Calculated properties

tetragonal LaC2 (space group I4/mmm) by DFT (r2SCAN) (remark: without LO-TO splitting) → maximum zone-center phonon frequency (no LO-TO splitting) 1687 cm^-1
Pb2ScNbO6 (space group No. 123) by DFT (PBEsol) → volumetric mass density 8.135 g/cc, average nearest-neighbor distance 2.133 angstrom, cell parameter a 4.037 angstrom, c 8.118 angstrom, mean distance between the lead site and the 12 closest atoms 2.869 angstrom
Mg3Zn5O8 (space group No. 6) by DFT (LDA) → cell parameter a 5.565 angstrom, lattice parameter b 3.222 angstrom, c 10.22 angstrom, volumetric mass density 4.780 g/cc, average nearest-neighbor distance 1.949 angstrom, interaxial angle β in the conventional cell 90.00 °
PbSe, sheet by DFT (LDA) → ionization potential 4.5 eV
rock-salt LaSe (space group Fm-3m) by DFT (PBE) → V/N 29 Å^3/atom [observed: volume = 27.65 Å³/atom (diffraction)]
alpha-PbO2-type MgH2, Pbcn starting configuration by hybrid DFT (HSE06) → calculated minimum vertical band gap 4.893 eV
GeZrO4 (space group P21/m), +2% uniaxial strain along [010] by SevenNet-l3i5 (machine-learned potential) → total energy per atom referenced to zero strain 2.288 meV per atom, stress along the uniaxial loading direction (positive for tension) 2.994 GPa
EuB2ZrO6 (space group R-3c) by PBE+U → largest atomic spin magnetic moment 6.730 μ_B
Si2GeSn (space group Cm) by DFT (LDA) → cell parameter a 21.14 angstrom, lattice parameter b 3.998 angstrom, c 7.050 angstrom, volumetric mass density 4.386 g/cc, average nearest-neighbor distance 2.421 angstrom, interaxial angle β in the conventional cell 109.3 °
NbTaC (space group P3m1) by DFT (PBE) → formation energy -0.6 eV per atom
TiW (space group Cmmm), +0.8% biaxial strain in the (010) plane by PBE+SOC → density of states within about 0.2 eV of the Fermi energy 1.401 states/eV per atom, average Fermi velocity 3.754 10⁵ m/s
Cd3Zn2O5 (space group R-3m) by DFT (r2SCAN) → calculated minimum vertical band gap 0.475 eV [observed: Cd0.6Zn0.4O (alloy, Fm-3m): smallest direct gap = 2.7 eV (film)]
SnGeSi2O8 (space group No. 47) by r2SCAN+rVV10 → mh* (harmonic average over directions) 1.368 m₀
YScInN3 (space group P3m1) by MACE-MPA-0 (machine-learned potential) → formation energy -1.1 eV per atom
Tl2BiSbSe4 (space group No. 12) by HSEsol (remark: doubtful: the step to a band edge, which was taken from another method's bands, may not hold here) → calculated band gap 0.0 eV
Pb5Bi (space group No. 155) by DFT (PBE) → V/N 32 Å^3/atom
CuBiNCl (space group No. 160) by DFT (LDA) → formation energy 0.1 eV per atom
CoGeH3 (space group No. 63), external pressure of 4 GPa by DFT (LDA) → V/N 8 Å^3/atom
CdZnSSe (space group Cm) by SevenNet-l3i5 (machine-learned potential) → formation energy -0.7 eV per atom
inverse spinel Co2SnO4 (space group No. 74) by PET-OMat-S (machine-learned potential) (remark: not the ground state) → V/N 12 Å^3/atom
NbSiC2 (space group R3m), +4.5% shear strain between [1-100] and [11-20] by DFT (PBE) → density of states within about 0.2 eV of the Fermi energy 0.469 states/eV per atom, average Fermi velocity 3.317 10⁵ m/s, total energy per atom referenced to zero strain 9.821 meV per atom, τ 5.621 GPa
CaMgCl4 (space group C2/m), C2/m order with 50% unlike pairs by PBE+D3(BJ) → orientationally averaged electronic relative permittivity εr,∞ 2.846
Sc3InN4 (space group No. 12) by HSEsol → calculated band gap 2.0 eV
AlTa2C3 (space group No. 63) by DFT (PBEsol) → density of states within about 0.4 eV of the Fermi energy 0.198 states/eV per atom
YRh2Si2 (space group No. 139) by DFT (r2SCAN) → cell parameter a 4.043 angstrom, c 9.948 angstrom, volumetric mass density 7.167 g/cc, average nearest-neighbor distance 2.531 angstrom, smallest first-neighbour distance of silicon 2.387 angstrom, maximum distance from Si to its first-shell neighbors 2.436 angstrom [observed: a = 4.018, c = 9.897 Å (powder, X-ray diffraction)]
Hg6TeS2Se3 (space group No. 8) by PET-OMAD-S (machine-learned potential) → formation energy -0.1 eV per atom
10H-ZnS, +3% equibiaxial strain in (10-10) by Stillinger-Weber (force field) → V/N 20 Å^3/atom [observed: unstrained ZnS (10-layer polytype, P63mc): volume = 19.76 Å³/atom (diffraction)]
Mg2HfTiO6 (space group No. 225) by DFT (r2SCAN) → formation energy -2.8 eV per atom
fluorite-type CoSi2 (space group No. 225), +1.5% equibiaxial strain in (001) by PET-OMAD-S (machine-learned potential) → total energy per atom referenced to zero strain 4.981 meV per atom, ⟨σ∥⟩ (tension positive) 4.206 GPa
Li2BiNbO6 (space group Amm2) by LAK → calculated band gap 0.8 eV
cubic perovskite YAlO3 (space group Pm-3m) by GW (G0W0@PBE) → calculated minimum vertical band gap 5.281 eV
MgCl2 (space group P42/mnm), +2% biaxial strain in the (001) plane by GW (G0W0@LDA) → calculated minimum vertical band gap 7.052 eV [observed: unstrained MgCl2 (R-3m): band gap = 9.2 eV]